First-principles data

In the lab, unstrained SnS (orthorhombic (GeS-type, Pnma)) shows a band gap of 1.16 eV (single crystal, 20 K, x-polarised optical absorption). According to r2SCAN meta-GGA, SnS (Pnma) (+2.4% uniaxial strain along [001]) (remark: doubtful: it relaxed to a cell whose proportions differ from the given one's by over 8%) has a calculated band gap of 1.19 eV.
According to DFT (PBEsol), Ag1 Cu2 Mo1 (P4/mmm) has a calculated band gap of 0.00 eV.
At the HSE06 hybrid DFT level, C2 Si1 Ta1 (Pmn2<sub>1</sub>) shows a calculated band gap of 0.00 eV.
According to HSE06 hybrid DFT, TiWO5 (Amm2) (remark: doubtful) has a calculated band gap of 0.76 eV.
In experiments on SiC (6H, P63mc), the band gap is 2.9 eV. According to HSE06 hybrid DFT, 27R-silicon carbide (R3m) has a calculated band gap of 2.95 eV.
According to DFT (PBEsol), Mg1 Rh5 (P-62m) has a calculated band gap of 0.00 eV.
At the LDA (VWN) level, Ba4 Ca1 Se5 (I4/mmm) shows a calculated band gap of 1.78 eV.
At the MS0 level, Al2 Ga1 P3 (Immm) shows a calculated band gap of 0.00 eV.